- C15 LaNi₂ [Fd3̄m], biaxially strained by +0.5% in the (111) plane: MACE-MPA-0 (machine-learned potential) volume 16.6 Å³ per atom; vs experiment: unstrained LaNi2 (Fd-3m): volume = 16.80 Å³/atom (diffraction)
- S7 Se1 Ta1 W3 [P3m1]: rev-vdW-DF2 volume 18.6 Å³ per atom
- Al2 As3 Ga3 N2 [R3m], -1.5% uniaxial strain parallel to [0001]: MACE-MPA-0 (machine-learned potential) volume 18.1 Å³ per atom
- TaTi₂VSi₄ (tantalum titanium vanadium silicide) [Pmm2]: optB88-vdW volume 14.8 Å³ per atom
- Ge2 Hf3 Si2 Zr1 [Pmm2]: DFT (PBEsol) volume 17.9 Å³ per atom
- c-HfO₂, pressurized to 16 GPa: DFT (PBEsol) (remark: doubtful) volume 10.2 Å³ per atom; vs experiment: HfO2 (Fm-3m) at ambient pressure: volume = 11.15 Å³/atom (diffraction)
- BiSi₃ (bismuth silicide) [Im3̄m], biaxially strained by +1% in the (001) plane: WC volume 21.0 Å³ per atom
- Mo₃VS₈ (molybdenum vanadium sulfide) [Imm2]: r2SCAN+D3(BJ) volume 17.6 Å³ per atom
- Si3C2 [R3m]: DFT-LDA volume 11.7 Å³ per atom
- SrZrPd₄Ga₄ intermetallic [P4mm], biaxially strained by -3% in the (001) plane: DFT (PBE) volume 18.5 Å³ per atom
- In2 Se1 Te1 [R3m]: PET-OMat-S+D3(BJ) (machine-learned potential) volume 32.1 Å³ per atom
- Cr2PCl [P-4m2]: DFT (PBE) volume 21.6 Å³ per atom
- WMoS4 [P-6m2], at 0.5 GPa: PBE+D3(BJ) volume 17.2 Å³ per atom
- ZrWGa₆ intermetallic [C2/m], biaxially strained by +2% in the (010) plane: MACE-MPA-0 (machine-learned potential) volume 16.5 Å³ per atom
- Y₂O₃ (yttrium oxide) [P4̄2₁c], biaxially strained by +2.4% in the (110) plane: DFT (PBEsol) volume 18.1 Å³ per atom; vs experiment: unstrained Y2O3 (Ia-3): volume = 14.87 Å³/atom (diffraction)
- Hf2Zr3O10 [R-3m], at 6 GPa: DFT-LDA volume 10.3 Å³ per atom
- Rb₃Na₂Br₅ (rubidium sodium bromide) [I4/mmm], pressurized to 6 GPa: PBE+D3(BJ) volume 28.4 Å³ per atom
- Cu₂NiIn intermetallic [F4̄3m], pressurized to 10 GPa: r2SCAN meta-GGA volume 12.6 Å³ per atom
- Pb₃SnTe₄ (lead tin telluride) [P4/mmm]: SevenNet-0 (machine-learned potential) volume 34.8 Å³ per atom
- O4 Si1 Sn1 [P2₁], pressurized to 3 GPa: DFT (PBE) volume 13.9 Å³ per atom
- Cr₃FeSi₄ (chromium iron silicide) [R3]: DFT (PBEsol) volume 11.6 Å³ per atom
- Rb₂InAlSe₄ (rubidium indium aluminum selenide) [I4̄2m]: PET-OMat-S (machine-learned potential) volume 31.0 Å³ per atom
- galena (PbS): AM05 volume 26.4 Å³ per atom; vs experiment: volume = 25.86 Å³/atom (120 K, diffraction)
- Dy1 O6 Pb1 Sb1 Sr1 [F4̄3m]: DFT (PBE) volume 14.9 Å³ per atom
- AlTaO₄ (aluminum tantalum oxide) [Cmmm]: WC volume 10.4 Å³ per atom; vs experiment: AlTaO4 (C2/m): volume = 11.73 Å³/atom (diffraction)
- HfNbN2 [C2]: r2SCAN meta-GGA volume 11.2 Å³ per atom
- Hg2 S1 Te1 [R3m]: r2SCAN meta-GGA volume 30.8 Å³ per atom
- In₂GaAl₂Sb₅ (indium gallium aluminum antimonide) [Cm], biaxially strained by -1.5% in the (001) plane: PET-MAD-S 1.6 (machine-learned potential) volume 31.0 Å³ per atom
- PdZnPb₈ intermetallic [C222], biaxially strained by +0.8% in the (010) plane: PET-OMAD-S (machine-learned potential) volume 27.8 Å³ per atom
- SnMoS₄ (tin molybdenum sulfide) [Imma], pressurized to 0.5 GPa: DFT (PBEsol) volume 21.5 Å³ per atom
- Cd1 Hg1 Se1 Te1 [R3m], -0.5% uniaxial strain parallel to [0001]: Stillinger-Weber (force field) volume 30.8 Å³ per atom
- Al3 As3 In2 P2 [R3m]: r2SCAN meta-GGA volume 24.0 Å³ per atom